DFT results

- monoclinic SrAu₁₁Ga intermetallic [#12], (111̄)-oriented surface, slab: large: DFT-r2SCAN COOH adsorption energy (r2SCAN) -1.23 eV, HCOO adsorption energy (r2SCAN) -2.15 eV, adsorption energy of COOH relative to that of HCOO at the r²SCAN level 0.915 eV
- (111)-oriented fluorite-type PtSn₂ surface: DFT-r2SCAN vacuum work function 4.27 eV
- rhombohedral palladium thallium sulfide (Pd₃Tl₂S₂) [#166], (0001)-oriented surface: DFT-r2SCAN adsorption energy E_ads of H at the r2SCAN level 0.11 eV, adsorption energy E_ads of S at the r2SCAN level -0.177 eV, r²SCAN adsorption energy difference ΔE_H* − ΔE_S* 0.29 eV
- orthorhombic Ca₂Ni₂Zn intermetallic [#71]: r2SCAN+rVV10 modulus of rigidity (G) 31 GPa, Young's modulus 81 GPa
- cubic La₃Ga intermetallic [#221]: DFT-r2SCAN net magnetic moment μ 0.00 μ_B/atom
- hexagonal erbium platinum arsenide (ErPtAs) [#194]: DFT-r2SCAN cell volume per atom 19.6 Å3/atom
- tetragonal Nd₅Ir₃ intermetallic [#130]: DFT-r2SCAN E_form -0.69 eV atom⁻¹; vs experiment: formation enthalpy -478 kJ/mol (give or take 0.028, by direct synthesis calorimetry)
- Ti3TaIn2C2 [P3m1]: RPA on RPBE's orbitals, for r2SCAN+rVV10's lowest face γ_RPA 2.05 J/m2
- cubic zirconium iron antimonide (ZrFeSb) [#216]: DFT-r2SCAN net magnetic moment μ 0.33 μ_B/atom
- hexagonal potassium molybdenum telluride (KMo₃Te₃) [#176], (213̄0)-oriented surface: r2SCAN+rVV10 E_surf 0.34 J/m2
- MgHg4Te5 [Cmc21], (010) surface: r2SCAN+rVV10 E_surf 0.25 J/m2
- tetragonal OsCd₈Ge₇P₁₆ [#82]: r2SCANh cell volume per atom 22.2 Å3/atom